How well do first-principles methods describe NH4MnAs3S6 (R3)?

Volume: calculated: DFT (PBEsol) 16.88 Å³/atom; r²SCAN+rVV10 17.62 Å³/atom; hybrid DFT (HSE06) 18.83 Å³/atom; PET-OMat-S (machine-learned potential) 18.61 Å³/atom; DFT (r2SCAN) 18.35 Å³/atom | lab: 17.63 Å³/atom (93 K, diffraction)
Band gap: calculated: PBEsol+DMFT 2.59 eV; HISS 3.40 eV; DFT (r2SCAN) 1.97 eV; DFT (PBEsol) 0.84 eV; hybrid DFT (HSE06) 2.97 eV; r²SCAN0 3.92 eV; BLYP 1.35 eV; TASK 2.81 eV; r²SCAN+rVV10 1.79 eV | lab: 2.08 eV (optical absorption edge)
Lattice constant a: calculated: hybrid DFT (HSE06) 9.281 Å; DFT (r2SCAN) 9.263 Å | lab: 9.187 Å (93 K, diffraction)
Lattice constant c: calculated: hybrid DFT (HSE06) 11.36 Å; DFT (r2SCAN) 11.11 Å | lab: 10.854 Å (93 K, diffraction)